First-principles data

formula & symmetry & case & method & remark & calculated VBM–CBM gap [eV] & expt. \\
\hline
monoclinic Pb4SSe3(010) & C2/m & film thickness 6.4 Å & HSE06 & - & 0.52 & - \\
V7Co6 & R-3m & (10-11) surface, 4.0 Å film & HSE06 & - & 0.00 & - \\
triclinic AgZnAlSe3 & P1 & - & PBEsol & - & 0.53 & - \\
tetragonal Ta2AuAl(110) & P4mm & film thickness 4.0 Å & r²SCAN & - & 0.00 & - \\
tetragonal BaCoNiP2(100) & I-4m2 & film thickness 3.8 Å & PBEsol+DMFT & - & 0.00 & - \\
K2SnBr4 & C2/m & - & mBEEF & - & 2.84 & - \\
α-uranium trioxide(10-10) & P-3m1 & film thickness 9.8 Å & PBEsol+U & - & 1.90 & UO3 (P-3m1): band gap 2.26 eV (film, UV-vis spectroscopy) \\
zincblende beryllium polonide(110) & - & film thickness 10.3 Å & HSE06 & - & 1.84 & - \\
beta-As2Te3 & R-3m & sheet, 3 layers & HSE06+D3 & - & 0.63 & bulk As2Te3 (amorphous): optical gap 0.82 eV (298 K, Tauc extrapolation, optical absorption) \\
orthorhombic Rh3GeBi2(100) & Cmc21 & film thickness 17.4 Å & HSE06 & - & 0.00 & - \\
TaNb3Mo4 & P2/m & - & r2SCAN+SOC & - & 0.00 & - \\
tetragonal Nb4VGe3 & I4/mcm & - & HSE12s & - & 0.00 & - \\
Ag5Al3 & - & (100) thin film, thickness ≈ 9 Å, indexed as {103} in the underlying tetragonal cell & HSE12 & - & 0.00 & - \\
BaSr2Zn & - & (110) thin film, film thickness ~8 Å, plane indexed on the ordered lattice, La replacing the outermost Ba atoms & PBEsol & - & 0.00 & - \\
orthorhombic Al2BP3(100) & Imm2 & film thickness 7.2 Å & HSE06 & - & 1.59 & - \\
La2AgIn3 & P3m1 & - & HSE06 & - & 0.00 & - \\
YScSb & P4/nmm & (100) surface, 6.4 Å film & MS-PBEl & - & 0.00 & - \\
monoclinic InGaS2 & Cm & nanosheet, 2 layers thick & HSE06+D3 & - & 2.66 & - \\
orthorhombic silver indium selenide(100) & - & film thickness 11.0 Å & HSE06 & - & 1.62 & bulk AgInSe2 (I-42d): band gap 1.18 eV \\
TaSe2H & R3m & sheet, 3 layers & HSE06+D3 & - & 2.53 & - \\
tetragonal MgZr2As2 & P4/mbm & - & PBEsol & - & 0.00 & - \\
rhombohedral Pt2NiAl4 & R-3m & - & HISS & - & 0.00 & - \\
HgBr2 & P-3m1 & sheet, 1 layer & mBEEF & - & 2.56 & bulk HgBr2 (Cmc21): band gap 3.3 eV \\
hexagonal CoNiCu2 & P-6m2 & - & HSE06 & - & 0.00 & - \\
paramontroseite vanadium dioxide & - & - & HSE06 & doubtful & 0.83 & VO2 (P21/c): band gap 0.6 eV (298 K) \\
hexagonal RuIr3(0001) & P63/mmc & film thickness 10.9 Å & LDA & - & 0.00 & - \\
AlB2-type HfB2 & P6/mmm & (10-11) surface, 19.2 Å film & v2-sregTM & - & 0.00 & bulk HfB2 (P6/mmm): band gap 0 eV (a metal, no gap) \\
trigonal TiWN2(11-20) & P3m1 & film thickness 6.1 Å & HSE06 & - & 0.00 & - \\
monoclinic In3GaAl2N6(100) & C2 & film thickness 9.9 Å & HSE06 & - & 1.90 & - \\
tetragonal Hf2TaSi2(100) & P4/mbm & film thickness 16.9 Å & r2SCAN+rVV10 & - & 0.00 & - \\
Ti6SnSb2 & P-62m & - & HSE06 & - & 0.00 & - \\
YPd2Si2 & - & (100) film, about 8 Å thick, with Pt for the outermost Pd & PBEsol & - & 0.00 & - \\